Calculated properties

Hf$_3$Zn (P4/mmm) by DFT-r2SCAN (remark: without LO-TO splitting) → highest phonon wavenumber at q = 0 (without LO–TO splitting) 169 cm-1
CdAlInS$_4$ (I$\bar{4}$) by mBEEF → atomic volume 25.7 A^3/atom
Sn2SeS3 (R-3m), -1.2% biaxial strain in the (0001) plane by SCAN+rVV10 → E$_{strain}$ 2.331 meV/atom, direction-averaged in-plane stress σ$_{ip}$ (positive for tension) -1.243 GPa
BCl (P4$_2$/nmc), at 2 GPa by DFT (LDA) → lowest optical-branch frequency at the BZ center (negative for an imaginary mode) -44.32 cm-1
Sc$_2$CuGa$_3$ (Pmm2) by DFT-HSE06 → computed band-gap energy 0.00 eV
ZrPtGa (P6$_3$/mmc), -0.75% uniaxial strain along [11-20] by DFT-r2SCAN (remark: without LO-TO splitting) → highest phonon wavenumber at q = 0 (without LO–TO splitting) 250 cm-1
RhCuAl$_6$ (Fm$\bar{3}$m) by DFT-PBEsol (remark: doubtful) → mean density of states in a window of roughly ±0.2 eV centred on E$_F$ 0.386 states/eV per atom
Zn$_3$WN$_4$ (I$\bar{4}$2m), -3% biaxial strain in the (100) plane by PET-OMat-S (machine-learned potential) → E$_{strain}$ 13.24 meV/atom, direction-averaged in-plane stress σ$_{ip}$ (positive for tension) -5.679 GPa
wurtzite zinc telluride, +3.6% shear strain between [11-20] and [0001] by WC → computed minimum vertical band gap 1.229 eV; vs experiment: ZnTe (P63mc): band gap 2.3 eV (nanostructure, micro-photoluminescence of single nanowires at room temperature)
Ga$_3$PAs$_2$ (Imm2) by BLYP+D3(BJ) → computed band-gap energy 0.69 eV
CsCl-type RhIn (Pm-3m), +1.6% biaxial strain in the (110) plane by DFT-HSE06 → mean density of states in a window of roughly ±0.2 eV centred on E$_F$ 0.375 states/eV per atom, Fermi velocity averaged over the Fermi surface 5.652 10⁵ m/s, E$_{strain}$ 5.636 meV/atom, direction-averaged in-plane stress σ$_{ip}$ (positive for tension) 3.173 GPa
Rb$_2$H$_2$Te (C2/c), +1.6% biaxial strain in the (100) plane, other dimensions held by mBEEF → E$_{strain}$ 1.235 meV/atom, direction-averaged in-plane stress σ$_{ip}$ (positive for tension) 0.417 GPa
K3HF2 (Immm) by SevenNet-0 (machine-learned potential) → Voigt–Reuss–Hill shear modulus 14.45 GPa, modulus of elasticity (Hill average) 36.75 GPa, Poisson's ratio (Hill) 0.271, speed of sound (longitudinal, polycrystalline) 4.711 km/s, transverse elastic wave velocity in the polycrystal 2.639 km/s, Debye characteristic temperature from elastic data 317.8 K
Zn$_3$Se$_2$Te (Imm2), +3% biaxial strain in the (001) plane by DFT-PBEsol (remark: doubtful) → static dielectric constant ε$_0$ 11.4
Cd$_3$InAlS$_6$ (R3m), on the lattice of Zn3InAlS6 by PET-OMat-S+D3(BJ) (machine-learned potential) → lowest optical-branch frequency at the BZ center (negative for an imaginary mode) -37.38 cm-1
HfSn$_2$Te$_6$ (P$\bar{3}$m1) by r2SCAN+SOC → mean density of states in a window of roughly ±0.2 eV centred on E$_F$ 0.240 states/eV per atom
Fr$_2$YInI$_6$ (Fm$\bar{3}$m) by PET-MAD-S 1.6 (machine-learned potential) → formation energy per atom -1.61 eV per atom
Mo2Cu (I4/mmm) by rVV10 → computed band-gap energy 0.00 eV
AlInGa2N2As2 (Pm), +4.5% biaxial strain in the (001) plane by DFT-r2SCAN → unit cell dimension a 6.178 Å, lattice constant b 3.831 Å, cell parameter along the c axis 6.192 Å, volumetric mass density 5.203 g/cm³, average nearest-neighbor distance 2.155 Å, minimum first-shell distance around Ga 1.981 Å
Al3Ga3P4As2 (P3m1) by DFT-PBEsol → polarization-averaged long-wavelength refractive index 3.173
SnO (Pmn21), +1.2% shear strain between [100] and [001] by rVV10 → computed band-gap energy 1.40 eV; vs experiment: unstrained SnO (P4/nmm): band gap 0.7 eV
Ni$_2$Sn$_3$ (P$\bar{3}$m1) by DFT-PBEsol → basal-plane resistivity scaling figure of merit (ρ$_{0λ}$) 9.924 10⁻¹⁶ Ω m², c-axis resistivity scaling figure of merit (ρ$_{0λ}$) 8.178 10⁻¹⁶ Ω m², Poisson's ratio (Hill) 0.407, speed of sound (longitudinal, polycrystalline) 3.740 km/s, transverse elastic wave velocity in the polycrystal 1.483 km/s, Debye characteristic temperature from elastic data 189.1 K
Sc3GeSe2 (Immm), +3% uniaxial strain along [100], other dimensions held by DFT-PBEsol → mean density of states in a window of roughly ±0.2 eV centred on E$_F$ 0.342 states/eV per atom, E$_{strain}$ 8.116 meV/atom, applied uniaxial stress (σ > 0 for tension) 4.174 GPa
ScNi$_5$Al$_4$ (P4/mmm) by optB88-vdW → atomic volume 12.7 A^3/atom
strontium metasilicate (Pm$\bar{3}$m), -0.8% uniaxial strain along [110] by PET-MAD-S 1.6 (machine-learned potential) → E$_{strain}$ 0.821 meV/atom, applied uniaxial stress (σ > 0 for tension) -3.341 GPa
LaNi$_2$P$_2$ (I4/mmm), at 5 GPa by PBEsol+DMFT → largest persistent d-electron local moment in the paramagnet 0.033 μB, highest instantaneous on-site magnetic moment of the d electrons 0.977 μB, quasi-particle mass in units of the bare band mass 1.167
RuCo$_2$Ni$_2$ (R$\bar{3}$m), +0.8% biaxial strain in the (0001) plane by DFT-PBEsol (remark: without LO-TO splitting) → highest phonon wavenumber at q = 0 (without LO–TO splitting) 294 cm-1
AgGaCl$_3$Br (P1), -1% uniaxial strain along [100] by DFT-PBEsol → lowest optical-branch frequency at the BZ center (negative for an imaginary mode) 25.93 cm-1
PbCd2Te3 (Cc) by DFT-r2SCAN → atomic volume 38.4 A^3/atom
PbCdSn$_2$Se$_4$ (P2/m), +1.6% biaxial strain in the (001) plane by WC → atomic volume 26.2 A^3/atom
NbSi (Cmcm) by DFT-PBEsol → incompressibility 198 GPa
W$_3$Te$_4$ (P6$_3$/m) by PET-MAD-S 1.6 (machine-learned potential) → lowest optical-branch frequency at the BZ center (negative for an imaginary mode) 51.18 cm-1